Computed values

DFT-LDA predicts that Ca3Pt2Ni7 (space group R-3m, rhombohedral) has a density of states within about 0.4 eV of the Fermi energy of 1.073 states/eV per atom, a spin polarization ratio near the Fermi energy of -0.46 % and a maximum local spin moment of 0.007 μ_B.
HSE06 hybrid DFT gives cadmium on the gallium site (CdGa) in Y5Ru2Ga (space group Fmmm, orthorhombic) (1/4 substitution) a density of states within about 0.4 eV of the Fermi energy of 0.577 states/eV per atom.
BEEF-vdW predicts that a neutral missing lanthanum atom (VLa) (site 5 of 5) in ordered La3In0.75Al0.25 (space group P4/mmm, tetragonal) (periodic cell with 32 atoms) has a density of states within about 0.4 eV of the Fermi energy of 1.370 states/eV per atom.
vdW-DF gives ordered Sr4.5Ca0.5Si3 (space group C2/m, monoclinic) a density of states within about 0.4 eV of the Fermi energy of 0.535 states/eV per atom.
DFT-LDA gives HfZr2PtAuNiAl3 (space group Imm2, orthorhombic) a density of states within about 0.4 eV of the Fermi energy of 0.569 states/eV per atom.
r2SCAN+SOC gives tantalum on the molybdenum site (TaMo) in MgMo2Si2 (space group P4/mbm, tetragonal) (1/12 substitution) a density of states within about 0.4 eV of the Fermi energy of 0.207 states/eV per atom.
r2SCAN+SOC gives scandium on the tantalum site (ScTa) (next to 2 Mo, 2 Ta and 4 W) in Ta3W3Mo2 (space group Amm2, orthorhombic) (1/12 substitution) a density of states within about 0.4 eV of the Fermi energy of 0.638 states/eV per atom.
r2SCAN+SOC predicts that tin on the tantalum site (SnTa) (site 2 of 2) in 4Hb-TaS2 (1/12 substitution) has a density of states within about 0.4 eV of the Fermi energy of 0.492 states/eV per atom.
GGA-PBEsol gives a neutral missing scandium atom (VSc) (13-fold site) in Sc3Se (space group P1, triclinic) (periodic cell with 32 atoms) (remark: doubtful: it relaxed to a cell whose proportions differ from the given one's by over 8%) a density of states within about 0.4 eV of the Fermi energy of 1.186 states/eV per atom.
In the lab, Fe2B (I4/mcm) shows an ordered moment of 1.9 μB (tetragonal CuAl2-type, for Fe). HSE06 hybrid DFT gives Fe2B (space group I4/mcm, tetragonal) a density of states within about 0.4 eV of the Fermi energy of 0.306 states/eV per atom, a spin polarization ratio near the Fermi energy of -20.80 % and a maximum local spin moment of 2.937 μ_B.
r2SCAN meta-GGA gives Ni2As (space group Fm-3m) a density of states within about 0.4 eV of the Fermi energy of 0.793 states/eV per atom.
SOGGA gives S substituting for O in cubic ReO3 (space group Pm-3m) (1 in 24) a density of states within about 0.4 eV of the Fermi energy of 0.264 states/eV per atom.
HSE03 predicts that carbon on the nitrogen site (CN) (site 2 of 2) in Sc5ZrN6 (space group C2/m, monoclinic) (1/18 substitution) has a density of states within about 0.4 eV of the Fermi energy of 0.088 states/eV per atom.
r2SCAN meta-GGA gives lithium on the copper site (LiCu) in MgCu2O3 (space group Pmmn, orthorhombic) (1/16 substitution) a density of states within about 0.4 eV of the Fermi energy of 0.330 states/eV per atom.
HSE06 hybrid DFT predicts that tungsten on the niobium site (WNb) (next to 8 Mn and 6 Nb) in Nb3Mn2Ru (space group P4/mmm, tetragonal) (1/12 substitution) has a density of states within about 0.4 eV of the Fermi energy of 0.439 states/eV per atom.
optB88-vdW predicts that yttrium on the iridium site (YIr) in IrGe4 (space group P3_121, trigonal) (1/6 substitution) has a density of states within about 0.4 eV of the Fermi energy of 0.320 states/eV per atom.
GGA-PBEsol gives bismuth on the antimony site (Bi_Sb) (next to 2 Mo, 3 Sb and 1 V) in VMoSb4 (space group Cm, monoclinic) (1/24 substitution) a density of states within about 0.4 eV of the Fermi energy of 0.535 states/eV per atom.
HSE03 gives CaPdIn4 (space group Cmcm, orthorhombic) a density of states within about 0.4 eV of the Fermi energy of 0.323 states/eV per atom.
DFT-LDA predicts that MoB3 (space group R-3m) has a density of states within about 0.4 eV of the Fermi energy of 0.117 states/eV per atom.
GAM predicts that Hf2ZrNi4Ge2Si2 (space group Imm2) has a density of states within about 0.4 eV of the Fermi energy of 0.426 states/eV per atom and a ΔE_mix vs. Immm Zr3Ni4Ge2Si2 and Immm Hf3Ni4Ge2Si2 of 6.901 meV/atom.
HSE06 hybrid DFT gives Sc8C2N3 (space group C2/m, monoclinic) (remark: doubtful: the average over energy may be far from the value at the Fermi level itself, and can even change the other way) a density of states within about 0.4 eV of the Fermi energy of 0.279 states/eV per atom.
SCAN+rVV10 predicts that TiTaPt2Al4 (space group Pmm2, orthorhombic) has a density of states within about 0.4 eV of the Fermi energy of 0.591 states/eV per atom.
optB88-vdW predicts that Fe6GaGe (space group P4/mmm, tetragonal) has a density of states within about 0.4 eV of the Fermi energy of 0.678 states/eV per atom, a spin polarization ratio near the Fermi energy of -47.34 % and a maximum local spin moment of 2.304 μ_B.
OFR2 predicts that platinum on the palladium site (PtPd) (next to 3 La and 6 Zn) in La3Pd4Zn4 (space group C2/m, monoclinic) (1/12 substitution) has a density of states within about 0.4 eV of the Fermi energy of 0.549 states/eV per atom.